Calculated properties

With HSE06+D3, we obtain for a free-standing 2D crystal of β-CuI [P-3m1] (2L) a ⟨dNN⟩ of 2.627 Å, a thickness t measured between outermost atomic centres of 11.08 Å and a mean interlayer distance of 7.326 Å.
Calculations on a (100) slab of PdAu2Zn6 intermetallic [C2/m] (film 16.7 angstroms in thickness) with r²SCAN+SOC (remark: doubtful: it includes the strain energy of another functional's geometry) yield a surface formation energy of 1.3 J m⁻².
Calculations on a Se dopant on a N site (SeN) in Hf2Zr2CN [Cmmm] (sublattice concentration 1/4) with SevenNet-l3i5 (machine-learned potential) yield an energy of substitution of 2.4 eV.
With HISS, we obtain for a (110) slab of zirconium molybdenum oxide ZrMoO4 [I4_1/amd] (film 7.0 angstroms in thickness) an E_vac − E_VBM of 5.4 eV.
With HISS, we obtain for a (110) slab of magnesium silver chloride MgAgCl3 [P2_1/m] (film 13.1 angstroms in thickness) (remark: doubtful: it includes the strain energy of another functional's geometry) a surface formation energy of 0.2 J m⁻².
With r²SCAN, we obtain for Mg substituting for Hf in monoclinic HfO2 [P21/c] (12.5% Mg) a lattice constant a of 5.197 Å, a lattice parameter b of 5.129 Å, a c-axis length of 5.247 Å, an avg. dopant–NN distance (7 neighbors) of 2.176 Å and a change in average atomic volume of -0.444 %.
With r²SCAN, we obtain for a (010) slab of ordered In0.6Al0.4P [Cm] (film 4.0 angstroms in thickness) an E_vac − E_VBM of 5.9 eV.
With MACE-MPA-0 (machine-learned potential), we obtain for BaSbAsO6 [P312] a volume per atom of 15 Å^3/atom.
Calculations on TiMnO4 [P21/c] with vdW-DF-C09 yield a maximum local spin moment of 2.528 μ_B.
With WC, we obtain for TmZnSn2 intermetallic [P4/nmm] a mean density of states in a window of roughly ±0.2 eV centred on EF of 4.155 states/eV per atom, a spin polarisation in the vicinity of the Fermi level of -89.29 % and a maximum local spin moment of 1.255 μ_B.
With PBEsol, we obtain for a (100) slab of Hf5C4N [I4/m] (film 10.9 angstroms in thickness) a surface formation energy of 2.5 J m⁻².
Calculations on MgZrAl intermetallic [P-62m] with GAM yield a mean density of states in a window of roughly ±0.4 eV centred on EF of 0.536 states/eV per atom.
Calculations on IrNi5Zn6 intermetallic [Cmmm] with PET-OMat-S (machine-learned potential) yield a lowest Γ-point phonon frequency excluding acoustic modes (imaginary reported as negative) of 55.49 1/cm.
With HISS, we obtain for the (11-20) surface of AcGaF6 [R-3m] (7.1 Å film) a calculated E_gap of 9.6 eV.
Calculations on As substituting for P in BaMg2P2O8 [R-3] (25% As) with HSE06 yield a calculated largest energy gap near the Fermi level of 6.683 eV and a calculated HOMO-LUMO gap of 6.683 eV.
With PBEsol, we obtain for the (100) surface of Ba2UCuO6 [I4/m] (11.4 Å film) a surface formation energy of 1.0 J m⁻².
Calculations on a Mn dopant on a Co site (MnCo) (site 1 of 3) in Co3NiCu4 intermetallic [P3m1] (dopant: Mn, 16.7%) with rMS-RPBEl yield a mean density of states in a window of roughly ±0.4 eV centred on EF of 0.734 states/eV per atom, a spin polarisation in the vicinity of the Fermi level of -46.25 %, a total spin magnetic moment of the cell of 13.16 μ_B and a maximum local spin moment of 2.861 μ_B.
Experimentally, undoped MgGeO3 (Pbca) has an optical gap of 5.68 eV (polycrystal, 295 K, diffuse reflectance). With DD-RSH-CAM, we obtain for a Fe dopant on a Ge site (FeGe) in post-perovskite MgGeO3 (sublattice concentration 1/6) (remark: doubtful: the run may have ended in a false, metastable or unconverged electronic or spin state) a calculated largest energy gap near the Fermi level of 3.904 eV, a calculated HOMO-LUMO gap of 3.904 eV, a total spin magnetic moment of the cell of 2 μ_B and a maximum local spin moment of 2.433 μ_B.
With HSE06, we obtain for a (11-20) slab of strontium rhodium fluoride SrRhF6 [R-3m] (film 10.8 angstroms in thickness) a magnetization M of 0.1 μB/atom.
Calculations on a neutral Ba-on-Sr antisite defect (BaSr) in ordered Ba0.5Sr0.25Ca0.25 [P4mm] (32-atom host supercell, chemical potentials taken from the elemental phases) with r²SCAN yield a defect formation enthalpy ΔHf of 0.0 eV.
Calculations on Zr2Ta3Ir [P63/mmc] with HSE06 (remark: doubtful: it includes the strain energy of another functional's geometry) yield an E_f of -0.5 eV atom⁻¹.
Calculations on NiIn3AuAg intermetallic [I4/mmm] with PBEsol (remark: doubtful: the cell and its end members may not have kept one structure) yield a mixing energy relative to NiAu4Ag and NiIn4Ag in the P4/mmm structure of -22.90 meV/atom.
Calculations on Mg4Pb4Te3SSe4 [P1] with LAK yield a calculated E_gap of 1.1 eV.
With PBEsol+D3(BJ), we obtain for an I dopant on a S site (IS) (site 2 of 2) in 4H-SnS2 (sublattice concentration 1/16) (remark: doubtful: it includes the strain energy of another functional's geometry) an energy of substitution of 0.3 eV.